Simulation summary

## BaSrLuFeO6 (F-43m)
WC results
calculated E_g: 0.30 eV

## HfPtS₂Se₂ (Cm), in the unit cell of HfSnS₂Se₂
rVV10 results
calculated E_g: 0.40 eV

## Ga₆AlAs₆Sb (R3m), (11-20)-plane biaxial strain: +3%, cell clamped out of plane
r²SCAN results
calculated E_g: 0.00 eV

## Cd₂Hg₄S₃Se₃ (P3m1)
HSE06 results
calculated E_g: 0.41 eV

## BAl₆P₂As₅ (Imm2), -0.5% equibiaxial strain in (001)
PBEsol results
calculated E_g: 0.57 eV

## C₄H₉NO₄Se (Pc), -0.8% equibiaxial strain in (001)
HSE06+D3(BJ) results
calculated E_g: 5.17 eV

## Ti₂CrIr₂CuGa₂ (P-4m2)
LDA results
calculated E_g: 0.00 eV

## BN (boron nitride) (Fmm2), [100], [010] shear strain component = +4.5%
HSE06 results
calculated E_g: 4.60 eV
expt.: unstrained BN (hexagonal (h-BN), P63/mmc): band gap 5.8 eV (reflection)

## CaGe₂O₅ (P-1), pressurized to 12 GPa
DD-RSH-CAM results
calculated E_g: 7.07 eV

## Sc₆Bi₂SbTe₃ (C2/m), -1.5% equibiaxial strain in (001)
r²SCAN results
calculated E_g: 0.00 eV

## CaCd₂SSe₂ (Imm2)
r²SCAN results
calculated E_g: 1.77 eV

## CaMgO2 (Pmmn)
HSE06 results
calculated E_g: 5.92 eV

## BiTlF₆ (Fm-3m), under uniaxial strain of -1.2% in the [001] direction
AM05 results
calculated E_g: 2.02 eV

## Li2CdGeSe2Te2 (Aem2)
SCAN+rVV10 results
calculated E_g: 0.00 eV

## alpha-caesium tetraiodocadmate (P2₁/m)
RS-DDH results
calculated E_g: 4.80 eV

## ZrS₂ (zirconium disulphide) (Fd-3m)
evGW0@PBEsol results
calculated E_g: 1.50 eV
expt.: ZrS2 (1T octahedral layered, P-3m1): band gap 1.68 eV

## Ti₂Fe₃Al (P4/mmm)
PBEsol results
calculated E_g: 0.00 eV

## Pb₃GeS₃Se (R3m), in the unit cell of Pb₃SnS₃Se
optB88-vdW results
calculated E_g: 0.71 eV

## Sc₆WO₁₂ (R-3)
HSE06 results
calculated E_g: 4.20 eV

## PdGeTe4 (P2/m)
LDA results
calculated E_g: 0.00 eV

## C2Cl4N3P (Cmcm), +1% biaxial strain in the (001) plane, other dimensions held
rVV10 results
calculated E_g: 3.51 eV

## C₄H₁₂CuN₂O₄ (P2₁/c), pressurized to 1 GPa
HSE06+D3 results
calculated E_g: 3.90 eV

## Ta₂Te₃ (C2/m), -1% equibiaxial strain in (001)
rev-vdW-DF2 results
calculated E_g: 0.00 eV

## MnFe₂PtPd₂ (C2/m)
PBEsol+SOC results
calculated E_g: 0.00 eV

## C5FeSe5 (C2/c), +2% biaxial strain in the (100) plane, other dimensions held
r2SCAN+rVV10 results
calculated E_g: 1.73 eV

## HgSnS (Cmcm), pressurized to 2 GPa
r2SCAN+rVV10 results
calculated E_g: 0.00 eV

## Zn₅Cu (P4/mmm), in the unit cell of Ag₅Cu
PBEsol+SOC results
calculated E_g: 0.00 eV

## NaS (Cmce), +1.5% shear strain between [100] and [010]
LDA results
calculated E_g: 1.52 eV

## C₅OsSe₅ (C2/c)
HSE06 results
calculated E_g: 1.71 eV

## LiRhS2 (R-3m)
GW (G0W0 from r2SCAN) results
calculated E_g: 1.65 eV

## YAuOS (Cmme)
evGW0@PBEsol results
calculated E_g: 0.83 eV

## rhombohedral S (R-3), +1.5% biaxial strain in the (0001) plane
MGGAC results
calculated E_g: 3.08 eV
expt.: unstrained S (Fddd): band gap 2.5 eV